Simulation summary

At the OFR2 level, Bi6Cu3S10I [Pnma] shows an a-axis length of 17.379 Å, a unit cell dimension b of 3.968 Å and a c of 27.199 Å. In experiments on Bi6Cu3S10I (Pnma), a = 17.476, b = 4.008, c = 27.391 Å (296 K, diffraction, on the paper's own axes).
At the LAK level, C15 HfMo2 shows an a-axis length of 7.640 Å. In experiments on it, a = 7.56 Å (C15 Cu2Mg type).